Calculated properties

At the rVV10 level, 1T-titanium diselenide shows a computed VBM–CBM gap of 0.00 eV. When it is measured, the band gap is 0.08 eV (1T, normal state (1x1x1), 300 K, ARPES). At the G0W0@r2SCAN level, Na3MoO4Cl (P4/nmm) (on the r2SCAN structure) shows a computed VBM–CBM gap of 7.49 eV. At the LAK level, BaIn2O4 (P21/c) shows a computed VBM–CBM gap of 1.95 eV. As measured, it has a band gap of 2.8 eV (monoclinic, powder, diffuse reflectance). According to HSE06, VMoO5 (P4/n) (on the r2SCAN+U+rVV10 structure) has a computed VBM–CBM gap of 3.15 eV. Measurements on it find an optical gap of 0.9 eV (direct allowed extrapolation, lower of two edges, photoacoustic spectroscopy). According to an optimally tuned hybrid with spin-orbit coupling, cubic cesium trichlorostannate (after r2SCAN+rVV10 structural relaxation) has a computed VBM–CBM gap of 1.21 eV. When it is measured, the band gap is 2.83 eV (cubic perovskite, powder, 300 K, UV-visible diffuse reflectance). According to optB88-vdW, Ba2InSbSe5 (Cmc21) has a computed VBM–CBM gap of 0.74 eV. Measurements on it find a band gap of 1.92 eV (powder). According to HISS, Tl3AsS4 (Pnma) (on the r2SCAN+rVV10 structure) has a computed VBM–CBM gap of 2.44 eV. Experiment gives it a band gap of 1.8 eV. At the QSGW with the vertex level, cubic diamond (carbon) (at the r2SCAN geometry) shows a computed VBM–CBM gap of 5.89 eV. In experiments on C (Fd-3m), the band gap is 5.45 eV (diamond). According to r2SCANh, spinel CdFe2O4 (Fd-3m) (on the r2SCAN+U structure) has a computed VBM–CBM gap of 2.83 eV. When it is measured, the band gap is 2.3 eV (n-type). At the G0W0@HSE06 level, Cs2Hg3S4 (Ibam) (after r2SCAN+rVV10 structural relaxation) shows a computed VBM–CBM gap of 3.52 eV. When it is measured, the band gap is 2.81 eV (direct). According to HSE06, corrected for spin-orbit coupling, beta-silver(I) telluride has a computed VBM–CBM gap of 0.00 eV. In experiments on it, the band gap is 0.06 eV (bulk). According to DD-RSH-CAM with spin-orbit coupling, hexaindium heptasulfide (P21/m) (at the r2SCAN geometry) has a computed VBM–CBM gap of 0.93 eV. When it is measured, the band gap is 0.64 eV (single crystal, electrical conductivity and Hall coefficient against temperature).